When CrGe4Mn3 (R3) is calculated with PET-OMat-S (machine-learned potential) (remark: without LO-TO splitting), the highest phonon wavenumber at q = 0 (without LO–TO splitting) is 300 cm⁻¹.
When GeN4Pb2Zr (Cm) (at 10 GPa) is calculated with DFT-PBEsol, the calculated VBM–CBM gap is 1.5 eV.
We ran PBE0 on Ag3I2Na3O2 (P-4m2) (+2% biaxial strain in the (001) plane) and found that its calculated smallest direct gap is 3.495 eV.
When MoS9W2 (Cmmm) (at 3 GPa) is calculated with DFT-PBE, the calculated VBM–CBM gap is 0.0 eV.
When Ir2Pb2O7 (Fd-3m) is calculated with HSE06@PBE, the calculated VBM–CBM gap is 0.5 eV.
We ran PET-OMat-S (machine-learned potential) on CuP2Pb (I-42d) (remark: without LO-TO splitting) and found that its highest phonon wavenumber at q = 0 (without LO–TO splitting) is 317 cm⁻¹.
We ran DFT-PBE on Nd3Tl (Pm-3m) and found that its formation enthalpy is -0.2 eV per atom.
When AsGaPTl (Pmm2) is calculated with DFT-r2SCAN, the calculated VBM–CBM gap is 0.0 eV.
When scandium niobate (Cmmm) (+4.5% shear strain between [001] and [100]) is calculated with DFT-PBE, the average electron effective mass is 0.88 m₀.
We ran DFT (LDA) on C3HfN6Sr (R3) (+2.25% shear strain between [0001] and [1-100]) and found that its calculated smallest direct gap is 3.473 eV.
When 3C-silicon carbide is calculated with PET-OMAD-S (machine-learned potential), the cell volume per atom is 10 Å³ per atom. In experiments on it, the volume is 10.35 Å³/atom (diffraction).
We ran MACE-MPA-0 (machine-learned potential) on CHfN2Zr2 (P3m1) and found that its formation enthalpy is -1.5 eV per atom.
When ordered KCl0.5Br0.5 (R-3m) (-3% biaxial strain in the (0001) plane, other dimensions held) is calculated with DFT-PBEsol, the calculated smallest direct gap is 4.659 eV.
When AuGaCl4 (C2/m) is calculated with PBE+D3(BJ), the calculated smallest direct gap is 1.295 eV.
When ordered SrZr0.5Ti0.5O3 (P4mm) is calculated with DFT-PBEsol, the formation enthalpy is -3.3 eV per atom.
When SnSi4Ge5 (I-4) (+1% uniaxial strain along [001]) is calculated with AM05, the average electron effective mass is 0.27 m₀.
We ran PBE+D3(BJ) on MoS4V (P-6m2) (+0.5% biaxial strain in the (0001) plane) and found that its total magnetic moment per atom is 0.1 Bohr magnetons per atom.
When AlB2-type vanadium diboride (P6/mmm) is calculated with DFT-PBE, the density ρ is 5.094 g/cm3, the mean NN distance is 1.922 angstrom, the lattice constant a is 2.999 angstrom, the c lattice constant is 3.037 angstrom and the mean bond length between the V site and its 12 nearest neighbours is 2.303 angstrom. Experiment gives it a density of 5.1 g/cm³ (hexagonal, X-ray) and a = 2.998, c = 3.055 Å (C32 (AlB2 type)).
We ran DFT (LDA) on C2Fe3 (Pnma) (remark: doubtful: it includes the strain energy of another functional's geometry) and found that its formation enthalpy is 0.0 eV per atom.
We ran DFT-r2SCAN on Ba2O9SrZr3 (P4/mmm) and found that its cell volume per atom is 15 Å³ per atom.
We ran AM05 on CaIPZn (R3m) (remark: doubtful) and found that its harmonic mean of the directional hole effective masses is 0.288 m₀.
We ran vdW-DF2 on delta′-niobium nitride and found that its cell volume per atom is 12 Å³ per atom. Measurements on it find a volume of 10.55 Å³/atom (diffraction).
We ran DFT-r2SCAN on Th5Bi3 (P63/mcm) and found that its cell volume per atom is 32 Å³ per atom.
We ran DFT-r2SCAN on NaCl-type barium sulfide (at 3 GPa) and found that its melting point is 2661 K. Experiment gives BaS (Fm-3m) at ambient pressure a melting point of 2500 K.
When MoN2Nb (P-3m1) is calculated with DFT-PBEsol, the lattice constant a is 2.929 angstrom, the c lattice constant is 10.90 angstrom, the density ρ is 8.893 g/cm3, the mean NN distance is 2.160 angstrom, the min. Mo–1NN distance is 2.142 angstrom and the maximum first-shell bond length around molybdenum is 2.164 angstrom.
We ran DFT-PBEsol on FeLiPt2 (P4/mmm) (remark: not the ground state) and found that its in-plane Drude plasma frequency is 5.877 eV, its bare c-axis plasma frequency ωp,c is 6.231 eV, its orientation-averaged ρλ product is 8.248 10⁻¹⁶ Ω m², its ρ0λ within the basal plane is 8.809 10⁻¹⁶ Ω m², its ρλ product along [001] is 7.317 10⁻¹⁶ Ω m² and its ν (Hill average) is 0.344.
We ran PBE+U on ordered Ba0.5Sr0.5Cr2O4 (Immm) and found that its largest local spin magnetic moment μ_spin is 2.860 μ_B.
When hafnium nitride (P63/mmc) (started as P63/mmc) is calculated with WC, the electronic DOS in a window of about ±0.2 eV centered on the Fermi energy is 0.254 states/eV per atom.
When ordered YIn0.5Ga0.5O3 (P-6m2) (on the lattice of Sc2InGaO6) is calculated with DFT-PBEsol, the calculated smallest direct gap is 3.060 eV.
When F6NiRbRh (Imma) is calculated with PBE+U, the lattice constant a is 7.317 angstrom, the lattice constant b is 7.353 angstrom and the c lattice constant is 10.50 angstrom.
When cubic rubidium lead iodide is calculated with MS2, the cell volume per atom is 49 Å³ per atom.
We ran DFT-PBE on AuCu3-type ScIn3 (Pm-3m) and found that its cell volume per atom is 23 Å³ per atom. When ScIn3 (Pm-3m) is measured, the volume is 22.18 Å³/atom (diffraction).